{"compound": "ordered W0.5Mo0.5Se2", "space_group": "P-6m2", "method": "r²SCAN+rVV10", "average linear TEC at T = 100 K [ppm/°C]": 5.3, "average linear TEC at T = 200 K [ppm/°C]": 7.1, "average linear TEC at T = 300 K [ppm/°C]": 7.6, "average linear TEC at T = 400 K [ppm/°C]": 7.8, "average linear TEC at T = 500 K [ppm/°C]": 7.9, "average linear TEC at T = 700 K [ppm/°C]": 8.0}
{"compound": "rocksalt NaBr", "experimental value": "volume 26.65 Å³/atom (305 K, diffraction)", "method": "r²SCAN+rVV10", "cell volume per atom [Å^3/atom]": 25.6}